First-principles data

Crystal  Symmetry  Case  Functional  Remark  Result  experimental value
B1 zinc monoxide  -  -  DFT-PBE  -  volume 10 Å³/atom  ZnO (P63mc): volume = 11.90 Å³/atom (298 K, diffraction)
monoclinic ZrTiS6  Pm  -  hybrid DFT (HSE06)  -  calculated band gap 1.5 eV  -
monoclinic GaAl2(100)  C2/m  21.0 Å film  DFT-PBE  -  calculated band gap 0.0 eV  -
orthorhombic Ga2NP(100)  Pmn21  3.5 Å film  PBE+D4  -  calculated band gap 2.6 eV  -
rhombohedral LiAg3O2  R-3m  -  DFT (r2SCAN)  -  volume 16 Å³/atom  LiAg3O2 (Ibam): volume = 14.10 Å³/atom (diffraction)
hexagonal LaRu3Si2  P6/mmm  Ba on the La site, 1 in 9  DFT-PBEsol  doubtful  substitution energy 2.1 eV  -
tetragonal BaCu2O2  I41/amd  -  DFT (r2SCAN)  -  hole mass (harmonic mean over directions) 0.953 m_e  -
WMo2S3Se3  Cm  -  PBE+D3(BJ)  -  energy of formation -0.8 eV/atom  -